[HSE06+D3] wurtzite cadmium monosulfide: energy of formation = -0.7 eV per atom [experimental value: formation enthalpy = -161.9 kJ/mol (hexagonal)]
[vdW-DF-cx] layered perovskite SRO214: spin moment of Ru = 0.17 μB
[rVV10] Cs2CrO4 (Pnma): lattice constant a = 8.390 Å, lattice constant b = 6.281 Å, lattice constant c = 11.163 Å [experimental value: a = 8.363, b = 6.226, c = 11.135 Å (diffraction, on the paper's own axes)]
[PBEsol] wurtzite cadmium(II) selenide (P6_3mc): energy of formation = -0.6 eV per atom [experimental value: formation enthalpy = -136 kJ/mol (hexagonal)]
[vdW-DF2] LiCa3OsO6 (R-3c) (remark: in its own antiferromagnetic order): net moment = 0.0 μB per atom
[r2SCAN] Pd2EuSi2 (I4/mmm): spin moment of Eu = 6.71 μB
[r2SCAN+rVV10] CuSO4 (Pnma) (remark: in its own antiferromagnetic order): net moment = 0.0 μB per atom
[MS2] CaC2-type barium dicarbide: volume = 23 Å³ per atom
[revPBE] ferruccite (NaBF4) (Cmcm): energy of formation = -2.9 eV per atom [experimental value: formation enthalpy = -1844 kJ/mol]
[r2SCAN+D3] AlB2-type vanadium diboride (P6/mmm): net moment = 0.0 μB per atom
[PET-MAD, harmonic, on a structure that the potential relaxed and DFT didn't] Mg2Si (Fm-3m) (remark: without LO-TO splitting): top optical phonon = 283 cm⁻¹ [experimental value: highest zone-centre phonon = 267 cm⁻¹ (at 300 K)]
[r2SCAN] garnet-type Al2Co3Si3O12: bulk modulus = 184 GPa